Computed values

Crystal & Symmetry & Method & Result & lab value \\
\hline
monoclinic tin(IV) sulfide (SnS$_2$) & #14 & HSE06 hybrid DFT & theoretical minimum direct band gap 2.50 eV & SnS2 (P-3m1): smallest direct gap = 2.88 eV (optical measurement) \\
KLaZrO4 & P4/nmm & r2SCAN+rVV10 & ρ$_{calc}$ 5.02 g/cc; decomposition energy ΔE$_d$ (compound minus competing phases) 20 meV atom⁻¹; cohesive energy 6.56 eV/atom & - \\
orthorhombic perovskite lanthanum scandium oxide & - & r2SCAN (on a learned potential's structures, which DFT didn't relax again where its forces were small, with any size correction from that potential's own relaxations) & E$_m$ (Cu_i, lowest-barrier path) 0.407 eV & - \\
tetragonal PtLaCa & #123 & r2SCAN meta-GGA & volume 33.3 Å^3/atom & - \\
(100) orthorhombic Sn$_3$In$_3$RhNi$_5$ surface & #25 & the study of adsorption in BEEF-vdW (on RPBE's structures) & σ$_{BEEF}$-vdW(ΔE$_{ads}$(H)) 0.10 eV; σ$_{BEEF}$-vdW(ΔE$_{ads}$(S)) 0.22 eV; Bayesian error estimate (BEEF-vdW) for the difference in hydrogen and sulfur adsorption energies 0.14 eV & - \\
In2SbP & I-42d & QSGW with the vertex & fundamental gap from vertex-corrected quasiparticle self-consistent GW 0.71 eV; vertex-corrected QSGW direct band gap 0.71 eV & - \\
(11-20) rhombohedral Pt$_3$Pd$_5$ surface & #166 & r2SCAN meta-GGA & WF 5.03 eV & - \\
(001) tetragonal Zr$_4$YN$_4$ surface & #87 & r2SCAN+rVV10 & specific surface energy 1.76 J/m^2 & - \\